DFT results

monoclinic Ba$_7$InTa$_{16}$O$_{48}$ (Cm) | B3LYP (remark: the magnetic order is undecided) | largest atomic moment 0.20 μB | magnetisation 0.01 T
monoclinic Ag$_5$Cd$_3$ (C2/m) | r²SCAN+rVV10 | density 10.13 g/cm³ | cohesive energy 2.54 eV/atom | states at Fermi level 0.257 per eV per atom
MgHg4S5 (I-4m2), interstitial Ni | r²SCAN+rVV10, against HSE06's band edges | defect's deepest level, from the nearer band edge 0.36 eV
trigonal HoAuS$_2$ (P3m1) | r²SCAN+rVV10 (remark: 4f moments left out) | net magnetic moment 0.00 μB/atom
cubic La$_{32}$PN$_{31}$ (Pm$\bar{3}$m) | r²SCAN, harmonic | lowest optical phonon at Γ (negative if imaginary) by r2SCAN -197 cm⁻¹ | highest phonon at Γ without the LO shift by r2SCAN 472 cm⁻¹ | lowest phonon among the waves that double the cell (negative if imaginary) by r2SCAN -144 cm⁻¹ | most imaginary phonon (negative, or 0 if there is none) by r2SCAN -197 cm⁻¹ | top of the phonon spectrum by r2SCAN 502 cm⁻¹
trigonal TiTaTe$_4$ (P$\bar{3}$m1) | r²SCAN+rVV10 | volume 27.3 Å³/atom
hexagonal InTi$_3$N$_2$ (P6$_3$/mmc) | r2SCAN | density 6.25 g/cm³ | energy above competing phases 19 meV/atom | cohesive energy 5.78 eV/atom | states at Fermi level 0.54 per eV per atom
triclinic La$_2$W$_{19}$O$_{57}$ (P$\bar{1}$) | r²SCAN+U | density 7.33 g/cm³ | energy above competing phases 6 meV/atom
(10$\bar{1}$) monoclinic GePN$_3$ surface (P2$_1$) | r2SCAN | surface energy 1.36 J/m2
rhombohedral Bi2Se3 (R-3m) | r²SCAN+rVV10 | calculated least direct gap 0.61 eV; vs experiment: band gap 0.27 eV (tetradymite, 298 K)
cubic Cd$_8$Te$_7$S (F$\bar{4}$3m) | DD-r²SCANH with spin-orbit coupling | calculated band gap 1.28 eV
rhombohedral Y$_3$InO$_6$ (R$\bar{3}$) | an estimate of Ce³⁺'s light (r²SCAN+U ΔSCF and a learned potential's force constants, scaled to measurement) | estimated energy of Ce³⁺'s 5d-4f emission 3.00 eV
monoclinic La$_2$Ir$_2$Be (C2/c) | r2SCAN | bulk modulus 102 GPa
(001) orthorhombic La$_3$Cu$_2$Si$_3$ surface (Cmcm) | r2SCAN | surface energy 0.95 J/m2
triclinic Sr$_4$Sn$_{11}$MoO$_{16}$ (P1) | r2SCAN | bulk modulus 35 GPa
orthorhombic bismuth oxysulfide (Pnnm) | r2SCAN | shear modulus 30 GPa | Young's modulus 77 GPa